[r2SCAN] monoclinic cobalt monogermanide (100) surface in C2/m, 11.3-Å-thick slab: work function = 4.52 eV
[PBEsol] monoclinic MgHfRe2Fe2 in Pm: mean distance from Mg to its 16 nearest neighbours = 2.961 Å
[PBEsol] NbP in P-6m2, neutral P vacancy, 36-atom cell, Nb-rich: defect formation energy = 2.03 eV
[PBEsol] monoclinic KAgO2 (010) surface in P21/c, 7.4-Å-thick slab: surface energy = 0.72 J/m2
[PBE] willemite-II silicon nitride, neutral V_Si, supercell size: 28 atoms: net spin moment of the cell = 4 μB, largest spin moment on one atom = 0.578 μB
[MACE-MPA-0 (machine-learned potential)] Fe2CoAu in Pmmm (remark: doubtful: it relaxed to a cell whose proportions differ from the given one's by over 8%): volume = 13.4 Å³/atom
[PBE] trigonal TiNb2CN2 (10-10) surface in P-3m1, 5.4-Å-thick slab: surface energy = 2.29 J/m2
[optB88-vdW] rhombohedral HfZrCN in R3m, neutral V_Hf, pure-element reservoirs, 28-atom supercell (remark: doubtful: it includes the strain energy of another functional's geometry): defect formation energy = 5.39 eV
[PBEsol] tetragonal BSbO4 (100) surface in I-4, 7.2-Å-thick slab: electron affinity = 3.94 eV
[PBEsol] FeB-type titanium monosilicide: lattice constant a = 6.459 Å, lattice constant b = 3.626 Å, lattice constant c = 4.968 Å, density = 4.336 g/cm³, mean distance to the nearest neighbour = 2.470 Å, shortest distance between two atoms = 2.394 Å; vs observed: a = 6.55, b = 3.64, c = 4.99 Å (published cell of synthetic TiSi, on the paper's own axes), density = 4.21 g/cm³ (X-ray)
[r2SCAN] trigonal Au3Mg2 (0001) surface in P-3m1, 5.6-Å-thick slab (remark: doubtful): density of states within about 0.2 eV of the Fermi level = 0.307 states/eV per atom
[r2SCAN+rVV10] orthorhombic CaMgCo4O8 in Amm2 (remark: doubtful): mean electron mass = 4.14 m_e